| formula | symmetry | system | experiment | theory | remark | result |
|---|---|---|---|---|---|---|
| BC2N | P222_1, no. 17 | neutral interstitial nitrogen (N(i)), -0.8% biaxial strain in the (010) plane, 64-atom supercell | - | DFT-r2SCAN | - | net spin moment of the cell 1 μB; largest spin moment on one atom 0.269 μB |
| gamma-tellurium(IV) oxide | - | (010) face, 7.7 Å thick | - | HSE06@PBE | - | ionization potential 6.83 eV |
| Sr2HfTiO6 | I4/m | - | - | DFT-PBEsol | doubtful: the cell and its end members may not have kept one structure | energy of mixing from SrHfO3 and SrTiO3 in the I4/mcm structure 8.779 meV/atom |
| YSc2N3 | Cmcm | (001) surface, 9.3 Å film | - | B3LYP | - | theoretical band gap 1.70 eV |
| PbCdSTe | R3m, no. 160 | arsenic dopant on a tellurium site (AsTe), x_As = 14.3% | - | DFT-r2SCAN | - | lattice constant a 4.215 Å; lattice constant c 20.82 Å; mean distance from the doped site to its 6 nearest neighbours 2.915 Å; change in volume per atom -1.697 % |
| LiLaCdP2 | Pmmm, no. 47 | - | - | DFT-PBEsol | - | density of states within about 0.4 eV of the Fermi level 0.291 states/eV per atom; shear modulus (Hill average) 39.30 GPa; Young's modulus (Hill average) 99.39 GPa; Poisson's ratio (Hill average) 0.265 |
| Ge3Si3N8 | P-6 | O substituting for N (next to 3 Si), 1 in 16 | - | AM05 | doubtful | net spin moment of the cell 0.408 μB; largest spin moment on one atom 0.019 μB |
| copper silver sulfide | Cmcm, no. 63 | neutral sulfur on the silver site (SAg), 24-atom cell, μ_i = μ_i(pure element) | - | DFT-r2SCAN | - | formation energy 0.90 eV |
| hexagonal tungsten silicide | - | (0001) face, 4.4 Å thick | WSi2 (I4/mmm): work function = 4.7 eV (300 K) | RPBE | - | work function 4.31 eV |
| HfZr3Si4S4 | I4mm, no. 107 | - | - | DFT-PBEsol | - | formation energy -1.31 eV per atom |
| ordered Zr0.5Ti0.5C | Pmmn, no. 59 | (010) face, 9.1 Å thick | - | DFT-PBE | - | density of states within about 0.2 eV of the Fermi level 0.180 states/eV per atom |
| In2AlP2Sb | Imm2, no. 44 | (010) face, 4.2 Å thick | - | DFT-PBEsol | - | ionization potential 4.55 eV |
| LiAlO2 | P41212 | - | volume = 10.43 Å³/atom (345 K, diffraction) | DFT-PBEsol | - | volume 10.5 Å³ per atom |
| Nb2WVO8 | Cmm2 | - | - | DFT-PBEsol | not the ground state | lattice constant a 6.729 Å; lattice constant b 6.819 Å; lattice constant c 5.780 Å; density 6.869 g/cm³; mean distance to the nearest neighbour 1.965 Å; shortest distance between two atoms 1.904 Å |
| GeI2 | R-3m | sheet, 2 layers | bulk GeI2 (P-3m1): band gap = 2.59 eV (optical measurement) | PBE0@PBE | - | theoretical band gap 3.41 eV |
| Ni2InSb | Pmn2_1, no. 31 | - | - | DFT-PBE | - | lattice constant a 3.798 Å; lattice constant b 6.034 Å; lattice constant c 5.988 Å; density 8.565 g/cm³; mean distance to the nearest neighbour 2.564 Å; shortest distance between two atoms 2.496 Å |
| Ta2AsP | Imm2 | (010) surface, 3.4 Å film | - | DFT-PBE | - | ionization potential 4.80 eV |
| K2NiF4-type Ba2RuO4 | I4/mmm | (001) surface, 13.6 Å film | - | DFT-PBE | - | net magnetic moment 0.24 μB per atom |
| η2-AlCu | C2/m, no. 12 | silicon dopant on an aluminum site (SiAl) (next to 6 Al and 6 Cu), 1 out of 15 | - | DFT-PBEsol | - | substitution energy 0.51 eV |
| WMo3TeS7 | Pm, no. 6 | - | - | DFT (LDA) | doubtful: it includes the strain energy of another functional's geometry | energy of mixing from WMo3Te8 and WMo3S8 in the Pm structure -15.05 meV/atom |
| ordered Hf0.5Ti0.5Si | Pmn2_1, no. 31 | (100) face, 7.4 Å thick | - | PW91 | - | density of states within about 0.2 eV of the Fermi level 0.604 states/eV per atom |
| CrCo2Si | Fm-3m, no. 225 | (110) face, 5.9 Å thick | - | optB88-vdW | doubtful: it includes the strain energy of another functional's geometry | surface energy 2.32 J/m² |
| RuIrSi4 | R-3m, no. 166 | (11-20) face, 8.0 Å thick | - | PET-OMat-S (machine-learned potential) | - | surface energy 1.27 J/m² |
| ZrSSe | C2/m, no. 12 | - | - | HSE06@PBE | - | theoretical smallest direct gap 1.571 eV |
| TiGeO4 | P-42_1m, no. 113 | - | - | DFT-HSE06 | - | theoretical widest gap near the Fermi level 3.238 eV; theoretical gap between filled and empty levels 3.238 eV |
| In2Ga2P3Sb | Amm2, no. 38 | silicon dopant on a phosphorus site (SiP) (site 1 of 2), x_Si = 16.7% | - | PBEsol+D3(BJ) | - | theoretical gap between filled and empty levels 0.000 eV |
| ordered GeS0.2Te0.8 | Cm, no. 8 | (010) face, 4.1 Å thick | - | DFT (LDA) | - | ionization potential 4.74 eV |
| Cu3Se2 | Cmm2, no. 35 | iodine dopant on a selenium site (ISe) (8-fold site), 1 out of 12 | - | DFT-PBEsol | - | substitution energy 0.28 eV |
| ordered In0.5Ga0.5S | P-3m1, no. 164 | 2D slab, 1-layer slab | - | PBE+D3 | doubtful: it includes the strain energy of another functional's geometry | formation energy -0.61 eV per atom |
| SrCaPCl | P4/mmm, no. 123 | (110) face, 9.1 Å thick | - | DFT-r2SCAN | - | mean distance to the nearest neighbour 2.879 Å; distance between the film's outermost nuclei 6.314 Å; shortest distance between two atoms 2.878 Å |
| ZrTi2N3 | I4/mmm, no. 139 | (110) face, 4.4 Å thick | - | DFT-PBEsol | - | surface energy 1.52 J/m² |
| Ga3As2P | I-4m2 | (100) surface, 6.0 Å film | - | DFT-PBEsol | - | ionization potential 5.16 eV |